First-principles data

formula, space group, system, theory, remark, result, lab value
KMgAs, P4/nmm, "+3% biaxial strain in the (100) plane, other dimensions held", GGA-PBE, -, "energy relative to the unstrained cell 9.013 meV/atom; mean in-plane stress, positive in tension 1.623 GPa", -
ZrNbCN, R3m, -1% biaxial strain in the (0001) plane, PET-OMat-S (machine-learned potential), -, volume 11.7 Å³ per atom, -
NbSiC2, "P3m1, trigonal", -, GGA-PBE, -, volume 12.4 Å³ per atom, -
YSc2AlN4, "Cm, monoclinic", "biaxial ε∥ = -0.75%, (100) plane", r²SCAN, -, "hole mass (harmonic mean over directions) 0.566 m_e; energy relative to the unstrained cell 1.953 meV/atom; mean in-plane stress, positive in tension -3.343 GPa", -
Sr2ZrRuO6, C2/m, "+3% uniaxial strain along [100], other dimensions held", GGA-PBEsol, -, magnetic moment 0.20 μB per atom, -
alpha-quartz SiO2, P3121, -0.75% biaxial strain in the (0001) plane, HSE06+D3(BJ), -, calculated band gap 7.47 eV, "unstrained SiO2 (quartz, P3121): band gap = 9.0 eV (approximate)"
LiPb2ReO6, "Fm-3m, cubic", -, rSCAN, doubtful, lowest optical phonon at the zone centre (negative if imaginary) -150.2 cm⁻¹, -
RhCo7, "Fmmm, orthorhombic", -, vdW-DF-cx, -, density of states within about 0.2 eV of the Fermi level 1.259 states/eV per atom; spin polarisation near the Fermi level -55.61 %; largest spin moment on one atom 1.669 μB, -
face-centered tetragonal indium, -, -, SevenNet-l3i5 (machine-learned potential), -, volume 27.7 Å³ per atom, volume = 25.49 Å³/atom (diffraction)
titanium dioxide, "P6_222, hexagonal", -, HSE, -, calculated band gap 5.05 eV, TiO2 (TiO2(B)): band gap = 3.0 eV (n-type)
SnSi9C2, "Cm, monoclinic", "-3% strain along the [010] axis, no transverse cell relaxation", GGA-PBEsol, -, mean distance to the nearest neighbour 2.068 Å; shortest distance from C to its first shell of neighbours 1.903 Å; longest distance from C to its first shell of neighbours 2.166 Å, -
MoWAl, "I4mm, tetragonal", in the MoCrAl lattice, GGA-PBEsol, -, mean distance to the nearest neighbour 2.584 Å; mean distance from the W site to its 14 nearest neighbours 2.788 Å, -
GaAlAs2, "P3m1, trigonal", "biaxial ε∥ = +4.5%, (0001) plane", HSE06@PBE, -, calculated smallest direct gap 0.660 eV, -
Ta2Br, "C2/m, monoclinic", -, PW91, -, density of states within about 0.2 eV of the Fermi level 0.759 states/eV per atom; mean Fermi velocity 3.791 10⁵ m/s, -
Hf2ZrTiN4, "P2/m, monoclinic", "biaxial ε∥ = +2%, (001) plane", GGA-PBEsol, -, longest distance from Hf to its first shell of neighbours 2.262 Å; strain normal to the (001) plane -1.609 %, -
MgH2, Pnma, -, DFT-LDA, -, mean electronic relative permittivity 6.048; long-wavelength refractive index (mean over directions) 2.459, "MgH2 (alpha, rutile type, P42/mnm): refractive index = 1.96 (at 589.3 nm, along c, optical measurement)"
TiSiSb2O, Cm, -, GGA-PBE, doubtful: it includes the strain energy of another functional's geometry, formation energy -0.68 eV per atom, -
Pb2BiTaO6, "P4/mmm, tetragonal", pressure: 6 GPa, GGA-PBE, -, change in volume -4.673 %, -
RuNiCuAl3, "Cmcm, orthorhombic", -, r²SCAN+rVV10, -, formation energy -0.37 eV per atom, -
KFeF3, I4/mcm, -, PBEsol+U, -, magnetic moment 0.80 μB per atom, -
Ba2VRuO6, "P4/mmm, tetragonal", strained +2.4% in shear between [100] and [001], GGA-PBE, doubtful, magnetic moment 0.15 μB per atom, -
TiHf2NbO8, "Cmm2, orthorhombic", -, r²SCAN, -, formation energy -3.46 eV per atom, -
TiNbMo2, Imm2, +2.4% biaxial strain in the (001) plane, GGA-PBEsol, -, "density of states within about 0.2 eV of the Fermi level 0.948 states/eV per atom; energy relative to the unstrained cell 14.17 meV/atom; mean in-plane stress, positive in tension 5.632 GPa", -
TiTa2NbO8, "Immm, orthorhombic", pressure: 6 GPa, TPSS, -, density of states within about 0.4 eV of the Fermi level 0.499 states/eV per atom, -
AgP2SbSe6, "C2, monoclinic", -, r²SCAN+D3(BJ), -, electron effective mass 0.66 electron masses, -
AuBNBr, "P3m1, trigonal", -, rev-vdW-DF2, doubtful, density of states within about 0.2 eV of the Fermi level 0.199 states/eV per atom, -
YLiOTe, P3m1, -, DFT-LDA, -, calculated smallest direct gap 0.423 eV, -
Sn2SO5, C2/m, on the lattice of Pb2SO5, GGA-PBEsol, -, hole mass (harmonic mean over directions) 1.920 m_e, -
ScAlN2, P3m1, -, SevenNet-0 (machine-learned potential), -, shear modulus (Hill average) 64.37 GPa; Young's modulus (Hill average) 170.7 GPa; elastic constant C11 249.4 GPa; elastic constant C12 112.1 GPa; elastic constant C13 118.1 GPa; elastic constant C33 276.5 GPa, -
InGaSeTe, Ima2, -3.6% biaxial strain in the (001) plane, r²SCAN, -, "energy relative to the unstrained cell 13.25 meV/atom; mean in-plane stress, positive in tension -1.993 GPa", -
InScN2, "I-42d, tetragonal", -, DFT-LDA, -, electron effective mass 0.46 electron masses, -
SbI2, -, atomically thin sheet, r²SCAN, -, density of states within about 0.2 eV of the Fermi level 0.514 states/eV per atom, -